{"compound": "ceria (CeO2)", "space_group": "Fm-3m", "method": "PBEsol", "volume per atom [A^3/atom]": 13.1, "measured": "volume 13.20 Å³/atom (diffraction)"}
{"compound": "hexagonal tungsten selenide WSe2", "space_group": "P6_3/mmc, hexagonal", "system": "lattice fixed to that of WS2", "method": "optB88-vdW", "lowest Γ-point phonon frequency excluding acoustic modes (imaginary reported as negative) [cm-1]": 38.07}
{"compound": "alpha-SnO", "space_group": "P4/nmm", "system": "-1% biaxial strain in the (001) plane", "method": "LDA", "calculated E_gap [eV]": 0.00, "measured": "unstrained SnO (P4/nmm): band gap 0.7 eV"}
{"compound": "antiperovskite Ca3SnO", "space_group": "Pm-3m, cubic", "system": "(001) in-plane biaxial strain of +1.5%, no out-of-plane cell relaxation", "method": "PBE", "nearest-neighbor distance averaged over all atoms [angstrom]": 2.639, "shortest O–X distance (X in the first shell) [angstrom]": 2.419, "largest O–ligand distance in the first coordination shell [angstrom]": 2.455}
{"compound": "NbN", "space_group": "Fm-3m", "method": "PBE", "density of states N(E) averaged over approximately EF ± 0.2 eV [states/eV per atom]": 0.497}
{"compound": "monoclinic yttrium aluminum nitride YAl5N6", "space_group": "P2/m, monoclinic", "method": "PBEsol", "volume per atom [A^3/atom]": 9.4}
{"compound": "HfPtS4", "space_group": "P2/m", "system": "-1.2% biaxial strain in the (100) plane", "method": "rev-vdW-DF2", "hole effective mass (harmonic mean over directions) [m0]": 0.590, "strain-induced change in total energy [meV/atom]": 2.824, "mean biaxial stress (tension positive) [GPa]": -1.798}
{"compound": "β-SiC", "method": "SCAN", "remark": "doubtful: it includes the strain energy of another functional's geometry", "relative energy vs. the R3m polymorph [meV/atom]": -725.5}